Computed values

formula, space group, system, functional, volume per atom [Å³ per atom], experiment
tetragonal AgLaOSe, P4/nmm, -, r2SCAN+D3(BJ)-ATM, 19.8, -
orthorhombic CdPtRh₂, Cmmm, -, r2SCAN+SOC, 15.2, -
triclinic ClITe, P1, -, r2SCAN+D3(BJ), 35.4, -
A15 PtV₃, -, +2.4% biaxial strain in the (001) plane, LDA, 13.6, unstrained PtV3 (Pm-3n): volume = 13.95 Å³/atom (diffraction)
tetragonal C₃NbTaV, P4mm, -, r2SCAN+rVV10, 10.6, -
orthorhombic BaN₃V, Cmcm, at 16 GPa, BLYP, 14.5, -
trigonal AsGa₃N₂, P3m1, -1% biaxial strain in the (10-10) plane, HSE06, 14.5, -
monoclinic In₂PSb, Cm, -, PET-OMAD-S (machine-learned potential), 29.6, -
monoclinic HfMo₂N₄Nb, P2/m, -, PBEsol, 10.4, -
ilmenite-type LiNbO₃, R3̄, -2% biaxial strain in the (11-20) plane, CHGNet 0.3.0 (machine-learned potential), 11.4, unstrained LiNbO3 (R-3): volume = 11.26 Å³/atom (diffraction)
corundum-type In₂O₃, R3̄c, -, r²SCAN, 12.8, volume = 12.61 Å³/atom (diffraction)
tetragonal Al₃CoRu₂, P4/mmm, -, PBEsol, 12.6, -
Sc2InN3, P2/m, -, r²SCAN, 11.9, -
cubic PPdY, F4̄3m, -, r²SCAN, 20.2, -
orthorhombic AlCu₂, Cmc2₁, -, LDA, 12.3, -
CaMgRh2Ge2, P-3m1, -, PBEsol, 17.8, -
rhombohedral AlBN₂, R3m, -, LAK, 8.2, -
Ti2GaGe3, Amm2, +0.8% biaxial strain in the (001) plane, HSEsol, 15.5, -
tetragonal Al₂BaGaSi, I4mm, -, rev-vdW-DF2, 22.1, -
Ag2HgGeSSe3, Cm, -, r²SCAN, 25.6, -
orthorhombic As₄B₂Ga₃Sb, Imm2, -, r²SCAN, 19.9, -
monoclinic BCo₂, C2/m, -, SevenNet-0 (machine-learned potential), 8.7, BCo2 (I4/mcm): volume = 8.85 Å³/atom (diffraction)
monoclinic AgAu₂ISe₃Te, Cm, -, r²SCAN, 29.3, -
tetragonal Au₄Hg₂La₅Y, I4mm, -, HSE06, 27.4, -